cotunnite-type SnCl2 (#62), Al_Sn defect, 25% Al / HSE06@PBE / computed widest gap near the Fermi level 1.765 eV / computed gap between filled and empty levels 1.580 eV / net spin moment of the cell 1 μB / largest spin moment on one atom 0.271 μB [lab value: undoped SnCl2 (Pnma): band gap = 3.9 eV (300 K, diffuse reflectance)]
MoTe2, neutral Mo vacancy in a sheet, 36-atom cell / PBEsol (remark: doubtful: the moment doesn't fit the electron count, so bands are partly filled on this k-mesh) / computed widest gap near the Fermi level 0.455 eV / computed gap between filled and empty levels 0.000 eV
silver aluminum telluride (AgAlTe2) (#122), Sn_Al defect, 10% Sn / r2SCANh / computed widest gap near the Fermi level 0.714 eV / computed gap between filled and empty levels 0.683 eV / net spin moment of the cell 1 μB / largest spin moment on one atom 0.122 μB [lab value: undoped AgAlTe2 (chalcopyrite, I-42d): band gap = 2.35 eV]
aluminum fluoride (AlF3) (#221) / HSE06@PBE / computed widest gap near the Fermi level 10.07 eV / computed gap between filled and empty levels 10.07 eV [lab value: AlF3 (R-3c): band gap = 11.0 eV (approximate value)]
indium gallium aluminum phosphide (In3Ga2AlP6) (#156), Pb_Ga defect (site 1 of 2), 1 in 6 / HSE06 (remark: doubtful: the moment doesn't fit the electron count, so bands are partly filled on this k-mesh) / computed widest gap near the Fermi level 0.666 eV / computed gap between filled and empty levels 0.000 eV / net spin moment of the cell 0.500 μB / largest spin moment on one atom 0.055 μB
Ga4Te2SeS (#156) / PBE+D3(BJ) / computed widest gap near the Fermi level 0.264 eV / computed gap between filled and empty levels 0.264 eV
potassium platinum sulfide (KPt2S3) (#166), P_S defect, 1 in 12 / PBEsol / computed widest gap near the Fermi level 0.366 eV / computed gap between filled and empty levels 0.000 eV
tungsten molybdenum sulfide (WMoS4), V_Mo^{×} defect in a sheet, 36-atom cell / PBE / computed widest gap near the Fermi level 0.645 eV / computed gap between filled and empty levels 0.212 eV